{"formula": "B2 TiZn", "sg": "Pm-3m", "xc": "SevenNet-l3i5 (machine-learned potential)", "volume per atom [Å³/atom]": 15.6}
{"formula": "Ba3CaF4Cl4", "sg": "I4mm", "xc": "WC", "volume per atom [Å³/atom]": 21.6}
{"formula": "Lu2O7ScTa", "sg": "Ama2, orthorhombic", "xc": "MACE-MPA-0 (machine-learned potential)", "volume per atom [Å³/atom]": 12.5}
{"formula": "Al5As2GaSb4", "sg": "Pm, monoclinic", "xc": "PBE", "volume per atom [Å³/atom]": 27.8}
{"formula": "LaLu5O12Sc2", "sg": "Cm, monoclinic", "xc": "PBE", "volume per atom [Å³/atom]": 13.7}
{"formula": "Hg2MgS4Zn", "sg": "P3m1, trigonal", "xc": "PET-MAD-S 1.6 (machine-learned potential)", "volume per atom [Å³/atom]": 23.5}
{"formula": "As2BaCoCu", "sg": "I-4m2, tetragonal", "xc": "PBE", "volume per atom [Å³/atom]": 20.8}
{"formula": "CuGaAsCl", "sg": "Cc", "xc": "PBE", "volume per atom [Å³/atom]": 24.4}
{"formula": "sulvanite-type copper tantalum sulfide", "xc": "MACE-MPA-0 (machine-learned potential)", "volume per atom [Å³/atom]": 21.4}
{"formula": "AlGa2Sb3", "sg": "Imm2, orthorhombic", "xc": "PET-MAD-S 1.6 (machine-learned potential)", "volume per atom [Å³/atom]": 29.1}
{"formula": "Ti", "sg": "Fm-3m", "xc": "PBE", "volume per atom [Å³/atom]": 17.3, "experiment": "Ti (P63/mmc): volume = 17.64 Å³/atom (diffraction)"}
{"formula": "silver(I) sulfide", "sg": "P43212, tetragonal", "xc": "PET-MAD-S 1.6 (machine-learned potential)", "volume per atom [Å³/atom]": 20.3, "experiment": "Ag2S (P21/c): volume = 18.93 Å³/atom (diffraction)"}
{"formula": "NbZrTiN3", "sg": "Fmm2", "xc": "RPBE", "volume per atom [Å³/atom]": 11.1}
{"formula": "As2BiIn6P2Sb", "sg": "C2, monoclinic", "xc": "SevenNet-0 (machine-learned potential)", "volume per atom [Å³/atom]": 31.1}
{"formula": "ZrSSe", "sg": "P3m1", "xc": "MACE-MPA-0+D3(BJ) (machine-learned potential)", "volume per atom [Å³/atom]": 23.4}
{"formula": "CGeSi2", "sg": "Ama2, orthorhombic", "xc": "PBE", "volume per atom [Å³/atom]": 15.7}
{"formula": "Zn2SSe", "sg": "P63mc", "xc": "PET-OMat-S+D3(BJ) (machine-learned potential)", "volume per atom [Å³/atom]": 21.0}
{"formula": "zirconium titanate", "sg": "Pmc21, orthorhombic", "xc": "PBEsol", "volume per atom [Å³/atom]": 18.4}
{"formula": "CsKF2", "sg": "P4/mmm", "xc": "PET-MAD-S 1.6+D3(BJ) (machine-learned potential)", "volume per atom [Å³/atom]": 23.2}
{"formula": "Ba4O6Zr", "sg": "R-3c, rhombohedral", "xc": "PBEsol", "volume per atom [Å³/atom]": 18.0}
{"formula": "Cs2NiO2", "sg": "I4/mmm, tetragonal", "xc": "PBEsol", "volume per atom [Å³/atom]": 25.4}
{"formula": "NbS8TaW2", "sg": "P1, triclinic", "xc": "optB88-vdW", "volume per atom [Å³/atom]": 18.8}
{"formula": "monoclinic AlGaO3", "xc": "PET-OMat-S+D3(BJ) (machine-learned potential)", "volume per atom [Å³/atom]": 10.2}
{"formula": "NbSiAs", "sg": "P4/nmm", "xc": "PBEsol", "volume per atom [Å³/atom]": 15.9, "experiment": "volume = 16.04 Å³/atom (diffraction)"}